* orthorhombic NiPdAg4 [#47]: SevenNet-0 (machine-learned potential) (remark: without LO-TO splitting) highest-frequency Γ mode without LO–TO splitting 186 cm^-1
* Ga3Al2P5 [R3m]: DFT (r2SCAN) (remark: without LO-TO splitting) highest-frequency Γ mode without LO–TO splitting 472 cm^-1
* BaZnO2 [Cmcm], at 8 GPa: hybrid DFT (HSE06) (remark: doubtful: differences from other cells or methods may come from unequal k-meshes, smearings or other settings; without LO-TO splitting) highest-frequency Γ mode without LO–TO splitting 699 cm^-1
* 1T-tin disulfide, (0001)-plane biaxial strain: -3%: r2SCAN+D3(BJ) (remark: without LO-TO splitting) highest-frequency Γ mode without LO–TO splitting 370 cm^-1 [lab value: unstrained SnS2 (P-3m1): highest zone-centre phonon = 339 cm⁻¹ (single crystal, room-temperature far-infrared reflectivity)]